K1 La1 S2 in R3̄m, No. 166 by DD-RSH-CAM+SOC → computed band-gap energy 4.17 eV [experimental value: K1 La1 S2 (R-3m): band gap 3.82 eV (doped, band edge in photoluminescence excitation)]
Au1 Ga1 Mg1 Se3 in Cm, No. 8, on the lattice of MgAgGaSe3 by r2SCAN meta-GGA → computed band-gap energy 0.22 eV